[DFT-PBEsol] Cr1 F6 Li2 (space group P42/mnm), -0.5% uniaxial strain along [001]: max. atomic spin moment m_s = 1.917 μB, ΔE vs. the undeformed cell = 0.155 meV atom⁻¹, uniaxial tensile stress (negative in compression) = -0.461 GPa
[DFT-PBEsol] MnNbSn2 (space group P21): V/N = 18.6 A^3/atom
[SevenNet-0+D3(BJ) (machine-learned potential)] Ag2 Nb4 O11 (space group C2/m): E_form = -2.08 eV per atom
[PET-OMat-S (machine-learned potential)] Ge1 Ni1 Pt1 Si1 (space group Pm), +2% biaxial strain in the (100) plane: ΔE vs. the undeformed cell = 5.562 meV atom⁻¹, average in-plane stress (tensile positive) = 2.959 GPa
[GFN1-xTB (tight binding)] S2 W1, two-dimensional (2D) nanosheet, +3.2% uniaxial strain in its plane, at right angles to a shortest lattice vector, other dimensions held (remark: without LO-TO splitting): highest phonon wavenumber at q = 0 (without LO–TO splitting) = 440 1/cm
[DFT-PBEsol] Ir1 Mo1 Se4, two-dimensional (2D) nanosheet: theoretical band gap = 0.20 eV
[DFT-PBEsol] Co3 Ge1 Ni5 Si3 (space group Pm), +2.25% shear strain between [001] and [100]: average nearest-neighbour interatomic distance = 2.304 angstrom, d_min(Ge–first shell) = 2.326 angstrom, maximum first-shell Ge–neighbour separation r_max = 2.648 angstrom
[vdW-DF2] Cd1 Se1 Te2 Zn2 (space group Cm), -1.2% biaxial strain in the (010) plane: harmonic mean of the directional hole effective masses = 0.169 mₑ
[DFT-PBEsol] In1 O3 Y1 (space group P3m1): lowest optical-branch frequency at the BZ center (negative for an imaginary mode) = 109.7 1/cm, average ε_∞ = 5.050, n_∞ (orientational average) = 2.247
[HSE03] Ba2 Hf1 O6 Ru1 (space group P4/mmm) (remark: not the ground state): theoretical band gap = 0.00 eV
[DFT-PBE] PbNbO3 (space group Pm-3m): V/N = 13.5 A^3/atom
[GFN1-xTB (tight binding)] Ag1 Br1 (space group F-43m), +0.5% biaxial strain in the (001) plane: V/N = 31.7 A^3/atom; vs lab value: unstrained Ag1 Br1 (Fm-3m): volume = 24.04 Å³/atom (diffraction)
[PBE+D3] NaAgBrI (space group R3m) (remark: doubtful: it includes the strain energy of another functional's geometry): E_form = -1.02 eV per atom
[GW (G0W0@PBE)] Hf1 S1 Se1 (space group P3m1), +1.5% uniaxial strain along [1-100], other dimensions held: theoretical E_g^dir = 2.420 eV
[SevenNet-0 (machine-learned potential)] F6 Na2 Th1 (space group P-62m): lowest optical-branch frequency at the BZ center (negative for an imaginary mode) = -55.69 1/cm
[DFT-r2SCAN] YCd4PO4 (space group P4/mmm): C33 = 154.9 GPa, C44 = 32.41 GPa, Poisson's ratio (Voigt–Reuss–Hill average) = 0.322, longitudinal wave velocity of the polycrystalline aggregate = 4.909 km/s, shear sound speed (polycrystalline) = 2.516 km/s, θ_D^el = 330.1 K
[DFT-PBEsol] Ag1 Cu1 O1 (space group Cmme): V/N = 14.6 A^3/atom
[DFT (LDA)] Ni1 O1, two-dimensional (2D) nanosheet, -1% biaxial strain in its plane: magnetic moment per atom = 0.38 μB/atom
[PBE+D3(BJ)] Mo3SnS5Se3 (space group P3m1) (remark: doubtful: the gap is so narrow that the bands may be crossed or inverted): theoretical E_g^dir = 0.424 eV
[DFT-PBE] Cd3 S1 Se1 Te1 (space group P3m1): K_0 = 43 GPa
[vdW-DF2] PdCd3 (space group Pm-3m), +3% uniaxial strain along [001], other dimensions held (remark: without LO-TO splitting): highest phonon wavenumber at q = 0 (without LO–TO splitting) = 132 1/cm
[DFT-PBE] Co1 Fe1 Mn1 Ni5 (space group Pmm2): density of electronic states g(E) within roughly 0.2 eV on either side of the Fermi level = 0.744 states/eV per atom, spin polarization ratio near the Fermi energy = -20.95 %, max. atomic spin moment m_s = 3.017 μB
[DFT-PBEsol] Cd2Zn2Se2TeS (space group P31m): V/N = 25.5 A^3/atom
[DFT-PBEsol] Al12 Cu1 Ni1 Pt2 (space group P3m1), at 20 GPa: density of electronic states g(E) within roughly 0.4 eV on either side of the Fermi level = 0.288 states/eV per atom
[DFT-PBEsol] ordered Sc0.75Ga0.25N (space group P4/mmm), on the lattice of Sc3InN4: C33 = 247.0 GPa, C44 = 147.3 GPa, Poisson's ratio (Voigt–Reuss–Hill average) = 0.190, longitudinal wave velocity of the polycrystalline aggregate = 8.294 km/s, shear sound speed (polycrystalline) = 5.131 km/s, θ_D^el = 745.0 K
[DFT-PBEsol] Au5 Eu1 (space group P6/mmm): V/N = 20.3 A^3/atom; vs lab value: volume = 20.53 Å³/atom (diffraction)
[DFT-PBEsol] Li1 Na1 O6 Ta2 (space group R32) (remark: doubtful): electron effective mass = 0.59 mₑ
[DFT-PBEsol] Na2 O1 Se1 (space group P31m): lowest optical-branch frequency at the BZ center (negative for an imaginary mode) = -65.25 1/cm
[SevenNet-l3i5 (machine-learned potential)] La5 O9 Y1 (space group P3m1): C44 = 52.59 GPa, Poisson's ratio (Voigt–Reuss–Hill average) = 0.387, longitudinal wave velocity of the polycrystalline aggregate = 4.889 km/s, shear sound speed (polycrystalline) = 2.099 km/s, θ_D^el = 279.3 K
[DFT-PBEsol] Na2 Nb1 O6 Ta1 (space group R-3) (remark: doubtful): electron effective mass = 0.47 mₑ
[DFT-r2SCAN] Nb2TiWO8 (space group Cm), +0.75% uniaxial strain along [001]: maximum first-shell Ti–neighbour separation r_max = 2.272 angstrom, average lateral strain = -0.138 %
[WC] Bi3 Ge1 S7 Sb1 (space group P3m1), -3% biaxial strain in the (0001) plane, other dimensions held: electron effective mass = 0.20 mₑ